BaMg2LaCu (P4/mmm, #123) by BEEF-vdW → cell volume per atom 31.5 Å³/atom
Y2Ir6Al3B (P-6m2, #187) by PBEsol+SOC → density of states N(E) averaged over approximately E_F ± 0.4 eV 0.531 states/eV per atom
Ir5Si3 (Cmmm) by DFT (PBEsol) → density of states N(E) averaged over approximately E_F ± 0.2 eV 0.290 states/eV per atom
TlSe-type In0.5Ga0.5Se, ε_[110] = +1.6%, uniaxial by BEEF-vdW → ΔE vs. the undeformed cell 0.558 meV atom⁻¹, uniaxial stress (tension positive) 0.443 GPa
NiGe3S2Te2 (R-3m, #166) by MACE-MPA-0 (machine-learned potential) → lowest zone-center optical phonon frequency (negative if imaginary) -70.20 cm^-1
Si4C3Ge (Pm, #6), sheared by +3.6% between the [100] and [010] axes by DFT-LDA → calculated energy gap 0.00 eV
NaSbF6 (Fm-3m) by DFT (PBEsol) → static k value 3.4
Rb2SiH6 (Fm-3m, #225) by PET-MAD-S 1.6 (machine-learned potential) → bulk modulus 19 GPa
Ag6Si (P4/mmm, #123) by PET-OMat-S (machine-learned potential) → lowest zone-center optical phonon frequency (negative if imaginary) 67.95 cm^-1
ordered PbSe0.8Te0.2 (I4/mmm, #139) by DFT-LDA (remark: doubtful: it includes the strain energy of another functional's geometry) → ΔE_f -0.52 eV per atom
CdGePSb (P1, #1), P1 site ordering, fraction of unlike pairs = 58% by MACE-MPA-0+D3(BJ) (machine-learned potential) → transverse acoustic velocity v_T in polycrystalline form 1.581 km s⁻¹, Debye temperature from elastic constants 179.1 K
CaCuO2 (Cmmm, #65) by TM → density of states N(E) averaged over approximately E_F ± 0.2 eV 0.274 states/eV per atom
Cu7Cd (Fm-3m, #225), +1.5% axial strain along [001] at fixed cross-section by vdW-DF-cx → density of states N(E) averaged over approximately E_F ± 0.2 eV 0.316 states/eV per atom
La2PdNiPb2 (P-6m2, #187) by HSE06 hybrid DFT → calculated energy gap 0.00 eV
In4Ga2Se5S (P3m1, #156), ε_[1-100] = -2.4%, uniaxial by PET-MAD-S 1.6+D3(BJ) (machine-learned potential) → ΔE vs. the undeformed cell 3.334 meV atom⁻¹, uniaxial stress (tension positive) -1.656 GPa
ordered In0.125Ga0.375Al0.5N (P3m1, #156), ε_[0001] = +2.25%, uniaxial by HSE06 hybrid DFT → a-axis length 3.167 Å, cell length c 21.19 Å, ρ_calc 4.907 g/cm³, average distance from each atom to its closest neighbor 1.928 Å, shortest Al–neighbor distance in the first coordination shell 1.888 Å, distance from Al to its farthest first-shell neighbor 1.926 Å
La3Zn2Ga2 (C2/m, #12) by r2SCAN meta-GGA → ΔE_f -0.54 eV per atom
ZnSc2SnN4 (Pm, #6) by r2SCAN meta-GGA → calculated energy gap 1.20 eV
ordered Y3Sc0.5Al0.5N4 (P2/m, #10) by r2SCAN meta-GGA → a-axis length 5.856 Å, b-axis length 3.364 Å, cell length c 11.12 Å, ρ_calc 5.520 g/cm³, average distance from each atom to its closest neighbor 2.355 Å, interaxial angle β in the conventional cell 99.80 °
HfCuSi2 (P4/nmm, #129) by rev-vdW-DF2 (remark: doubtful: it includes the strain energy of another functional's geometry) → ΔE_f -0.46 eV per atom
stishovite (silicon(IV) oxide) (P42/mnm, #136) by evGW0@r²SCAN → calculated smallest valence-to-conduction band gap at the same k-point 8.770 eV [measured: optical gap = 8.75 eV (single crystal, 290 K, optical absorption threshold)]
Cr6CSe2 (C2/m, #12) by PET-OMat-S (machine-learned potential) → lowest zone-center optical phonon frequency (negative if imaginary) 88.69 cm^-1
bcc elemental ruthenium by MACE-MPA-0 (machine-learned potential) → cell volume per atom 14.5 Å³/atom [measured: Ru (P63/mmc): volume = 13.57 Å³/atom (diffraction)]
ordered In0.8Al0.1Ga0.1As (Cm, #8), ε_[010] = +2%, uniaxial by r2SCAN meta-GGA → ΔE vs. the undeformed cell 2.801 meV atom⁻¹, uniaxial stress (tension positive) 1.644 GPa
ordered Ni3In0.5Al0.25Ga0.25 (I4/mmm, #139) by SevenNet-l3i5 (machine-learned potential) → ΔE_f -0.23 eV per atom
CdHg7S5Se3 (P3m1) by Stillinger-Weber (force field) → bulk modulus 61 GPa
CrAsSiO (Pmmn, #59), 90° spin spiral by DFT (PBEsol) → average distance from each atom to its closest neighbor 2.247 Å
ordered Sr1.5Ca1.5Sn5 (C2, #5) by HSE06 hybrid DFT → cell volume per atom 30.2 Å³/atom
CaTaO2 (C2/m, #12), constrained to the CaVO2 lattice by DFT (PBEsol) → density of states N(E) averaged over approximately E_F ± 0.4 eV 0.360 states/eV per atom
C7H7ClN2O (P-1, #2) by rVV10 → lowest zone-center optical phonon frequency (negative if imaginary) 48.10 cm^-1
Ni12AlAgCu2 (P-1, #2), (010) plane strained biaxially by -1.5% by HSE06 hybrid DFT → magnetization M 0.57 μB per atom
Ga4Fe4N (I4/mmm, #139) by DFT (PBEsol) → cell volume per atom 11.8 Å³/atom